Calculated properties

| formula | symmetry | system | experimental value | theory | remark | result |
|---|---|---|---|---|---|---|
| Ge$_{3}$Sc$_{2}$Se$_{3}$Te$_{3}$ | R3m, #160 | - | - | r²SCAN+rVV10 | - | crystallographic density D$_{x}$ 5.240 g/cc; average distance from each atom to its closest neighbor 2.713 angstrom; a-axis lattice constant 3.935 angstrom; c lattice constant 65.76 angstrom; average nearest-neighbor distance at the 6-coordinate Sc site 2.746 angstrom |
| intermetallic Co$_{4}$NiCu$_{3}$ | R$\bar{3}$m, #166 | at 5 GPa | - | DFT-PBEsol | - | average volume per atom 10.6 Å³/atom |
| In$_{12}$C$_{2}$P$_{3}$N | P1, #1 | +1.2% biaxial strain in the (001) plane | - | DFT-r2SCAN | - | maximum first-shell N–neighbour separation r$_{max}$ 2.487 angstrom; perpendicular strain ε$_{⊥}$ along the (001) normal -1.213 % |
| Zr$_{2}$OF$_{5}$ | I4/mmm, #139 | - | - | SevenNet-l3i5 (machine-learned potential) | - | bulk elastic modulus 109 GPa |
| Mo$_{3}$TiS$_{2}$Se$_{4}$Te$_{2}$ | P3m1, #156 | - | - | SOGGA | doubtful: it includes the strain energy of another functional's geometry | ΔE$_{f}$ -0.70 eV/atom |
| TaCoNi2 | Pmmn | - | - | SevenNet-l3i5 (machine-learned potential) | - | bulk elastic modulus 202 GPa |
| intermetallic Fe$_{2}$Al | P$\bar{3}$m1, #164 | - | - | DFT-r2SCAN | - | ΔE$_{f}$ -0.23 eV/atom |
| gold gallium phosphide Au$_{4}$Ga$_{3}$P$_{3}$ | P3m1, #156 | - | - | DFT-r2SCAN | - | average volume per atom 18.8 Å³/atom |
| Sr2Mn2OSe2F2 | I4/mmm | no spin | - | DFT-PBEsol | - | a-axis lattice constant 3.921 angstrom; c lattice constant 17.81 angstrom; crystallographic density D$_{x}$ 6.027 g/cc; average distance from each atom to its closest neighbor 2.297 angstrom |
| PbFCl-type lanthanum fluorosulfide | - | - | volume 19.09 Å³/atom (diffraction) | CHGNet 0.3.0 (machine-learned potential) | - | average volume per atom 19.2 Å³/atom |
| BiMoN3 | Ama2 | - | - | WC | - | ΔE$_{f}$ -0.16 eV/atom |
| VS3 | Cmcm | - | - | HSE06+D3(BJ) | not the ground state; doubtful: a missing or small moment may come from starting with too little spin, or none | computed energy band gap 0.00 eV |